DFT results

barium hydride chloride, (100) film, approx. thickness 9 Å, Pb instead of the outermost Ba by GGA-PBEsol -> electron affinity 2.86 eV
zinc-blende tin monocarbide, (110) slab, H-terminated 5.3 Å slab by LDA -> electron affinity 2.64 eV
triclinic Ga$_{10}$AlInP$_{10}$As$_2$ [P1, No. 1] by GGA-PBEsol -> hole mass (harmonic mean over directions) 0.208 m_e, shear modulus (Hill average) 46.89 GPa, Young's modulus (Hill average) 116.1 GPa, highest zone-centre vibration of the computed cell 458.6 cm⁻¹, energy of mixing from Ga5AlP5As and Ga5InP5As in the Cm structure -0.421 meV/atom
trigonal InGaP$_2$ (indium gallium phosphide) [P3m1, No. 156], neutral phosphorus vacancy (V$_{\mathrm{P}}$) (site 1 of 6), supercell of 36 atoms by HSE -> net spin moment of the cell 0.997 μB, largest spin moment on one atom 0.099 μB
GaBP2 [R3m], under +1% of biaxial strain in the (0001) plane ({111} on the underlying cubic axes) by GGA-PBE -> lattice constant a 3.581 Å, lattice constant c 17.67 Å
Al2PSb [R3m], (11-20) surface, 8.2 Å film by GGA-PBEsol -> electron affinity 4.33 eV
monoclinic diindium trioxide [C2/m, No. 12] by GGA-PBE -> volume 13.8 Å³/atom; vs lab value: In2O3 (R-3c): volume = 12.61 Å³/atom (diffraction)
tetragonal Mn$_2$CoNi intermetallic [P4/mmm, No. 123] by GGA-PBEsol -> energy of formation 0.04 eV/atom
InGa$_2$Se$_3$ (indium gallium selenide), sheet by GGA-PBEsol -> lattice constant a 3.824 Å, lattice constant b 19.89 Å, height between the outermost atoms 5.184 Å
cubic stannic sulfide [Fd$\bar{3}$m, No. 227], (001) slab, slab thickness = 5.3 Å by GGA-PBE -> electron affinity 4.78 eV; vs lab value: SnS2 (2H polytype, hexagonal layered, P-3m1): electron affinity = 4.16 eV (single crystal, (001) face, 300 K, IPES and XPS secondary electron cut-off)
hexagonal MoRu$_3$ intermetallic [P6$_3$/mmc, No. 194], neutral ruthenium vacancy (V$_{\mathrm{Ru}}$), 24-atom host supercell, Mo-rich regime by r²SCAN -> defect formation energy 2.62 eV
orthorhombic silver(I) nitrite [Imm2, No. 44], sheet, 2L by PET-OMAD-S+D3(BJ) (machine-learned potential) -> cleavage energy 0.48 J/m2
hexagonal boron nitride [P$\bar{6}$m2, No. 187], neutral boron vacancy (V$_{\mathrm{B}}$) (site 1 of 2), supercell of 36 atoms by rev-vdW-DF2 -> mean outward shift of the defect site's first shell of neighbours 0.089 Å, largest shift of a host atom 0.089 Å
cubic boron monoarsenide [F$\bar{4}$3m, No. 216] by AM05 -> longitudinal speed of sound in a polycrystal 7.719 km/s, transverse speed of sound in a polycrystal 4.961 km/s, elastic Debye temperature 679.3 K; vs lab value: Debye temperature = 800 K (zincblende)
W3MoS8 [Imm2], Sb substituting for Mo, 1 in 4 by HSEsol (remark: doubtful) -> net spin moment of the cell 0.000 μB, largest spin moment on one atom 0.000 μB
hexagonal Al$_3$V$_3$N$_8$ (aluminum vanadium nitride) [P$\bar{6}$, No. 174], carbon-on-nitrogen substitution (C$_{\mathrm{N}}$) (next to 3 V), C doping level: 12.5% by GGA-PBEsol -> spin polarisation near the Fermi level -0.65 %